Simulation summary

monoclinic LuO(OH) (lutetium oxyhydroxide) (P21/m) by r2SCANh => calculated band-gap energy 5.4 eV
tetragonal BaNi2As2 (I4/mmm) by r2SCAN => total magnetic moment per atom 0.0 μ_B/atom
HgPtF6 (R-3) by HSE06 => calculated lowest direct bandgap 3.86 eV
K4Li2Hg2S5 (Imm2) by r2SCAN+rVV10 => total magnetic moment per atom 0.0 μ_B/atom
Rb2BeF4 (Fddd) by r2SCAN => formation energy -3.3 eV atom⁻¹
double perovskite Sr2FeSbO6 (P21/c) by PBE => formation energy -2.1 eV atom⁻¹
tetragonal LaCeBi (I4/mmm) by r2SCAN => density ρ 8.13 g cm⁻³, decomposition energy ΔEd (compound minus competing phases) -16 meV atom⁻¹, cohesive energy (E_coh) 4.29 eV atom⁻¹, DOS at the Fermi level 0.76 per eV per atom
cubic Cd3Co3Fe2O12 (Ia-3d) by r2SCAN+U => total magnetic moment per atom 0.2 μ_B/atom
stannite-type Cu2HgSnSe4 by HSE06 => cell volume per atom 25 A^3/atom [measured: volume = 24.25 Å³/atom (diffraction)]
tetragonal LiRuSn4 (I4/mcm) by r2SCAN => density ρ 7.80 g cm⁻³, decomposition energy ΔEd (compound minus competing phases) -23 meV atom⁻¹, cohesive energy (E_coh) 3.71 eV atom⁻¹, DOS at the Fermi level 0.37 per eV per atom
orthorhombic Ta4MnB5 (Cmcm), double counting: fixed, kelvin: 600 by PBEsol+DMFT at 600 K with a fixed double counting => relative DMFT spectral weight of the magnetic ions at the poorer gap edge (taken as 0 for no gap or a gap set by a wide band) 0.0 %
rosiaite-type calcium metaantimonate by r2SCAN => calculated lowest direct bandgap 4.01 eV
LiMgTaO4 (Imma) by r2SCAN => density ρ 5.80 g cm⁻³, decomposition energy ΔEd (compound minus competing phases) 75 meV atom⁻¹, cohesive energy (E_coh) 6.11 eV atom⁻¹
orthorhombic LiCoSeCl (I212121) by r2SCAN => calculated lowest direct bandgap 1.35 eV
LiVCl2F4 (I4/mmm) by r2SCAN+rVV10 => density ρ 2.52 g cm⁻³, decomposition energy ΔEd (compound minus competing phases) 56 meV atom⁻¹, cohesive energy (E_coh) 4.10 eV atom⁻¹
NaLi2Zn3P3 (P3m1), no spin by r2SCAN+rVV10 => density ρ 3.63 g cm⁻³, cohesive energy (E_coh) 2.66 eV atom⁻¹
rhombohedral Fe4Co3Rh (R-3m) by r2SCAN => cell volume per atom 12 A^3/atom
cubic BaGe2S5 (Fd-3m) by r2SCAN => calculated band-gap energy 2.7 eV
hexagonal BOBr (P63/m) by r2SCAN => formation energy -1.6 eV atom⁻¹
PuCuSn (Pnma) by r2SCAN => bulk modulus B 72 GPa
KCrO2 (R-3m) by r2SCAN => density ρ 4.28 g cm⁻³, decomposition energy ΔEd (compound minus competing phases) -55 meV atom⁻¹, cohesive energy (E_coh) 4.65 eV atom⁻¹
cubic LaAu2Sn (Fm-3m) by r2SCAN => total magnetic moment per atom 0.0 μ_B/atom
trigonal Ca9Ge (P-31m) by r2SCAN => largest site-resolved magnetic moment 0.12 μB, magnetization 0.06 T, absolute DOS spin polarization at EF 42 %, ferromagnetic stabilization energy relative to the lowest competing magnetic order 35 meV per magnetic atom
PbFCl-type barium fluoroiodide by r2SCAN => density ρ 5.34 g cm⁻³, decomposition energy ΔEd (compound minus competing phases) -65 meV atom⁻¹, cohesive energy (E_coh) 4.59 eV atom⁻¹ [measured: BaIF (P4/nmm): density = 5.45 g/cm³ (Eu-doped)]
monoclinic AcCdInO4 (P21/c) by r2SCAN => density ρ 8.52 g cm⁻³, decomposition energy ΔEd (compound minus competing phases) 142 meV atom⁻¹, cohesive energy (E_coh) 4.83 eV atom⁻¹
NbTeI3 (P2/c) by r2SCAN+D4 => total magnetic moment per atom 0.0 μ_B/atom
MnPtGa (F-43m) by r2SCAN => calculated band-gap energy 0.0 eV
cubic pyrochlore Ca2Os2O7 by HSE06 => formation energy -1.8 eV atom⁻¹
orthorhombic EuBO3 (europium orthoborate) (Pnma) by r2SCAN => density ρ 6.20 g cm⁻³, decomposition energy ΔEd (compound minus competing phases) 40 meV atom⁻¹, cohesive energy (E_coh) 6.36 eV atom⁻¹
Rb2LuYO4 (P2/m) by HSE06 => calculated lowest direct bandgap 5.07 eV
tetragonal SrCrHO2 (P4/mmm) by r2SCAN+U+rVV10 => largest site-resolved magnetic moment 2.15 μB, magnetization 0.00 T, ferromagnetic stabilization energy relative to the lowest competing magnetic order -162 meV per magnetic atom
hexagonal RbTe (P-62m) by HSE06 => calculated lowest direct bandgap 1.73 eV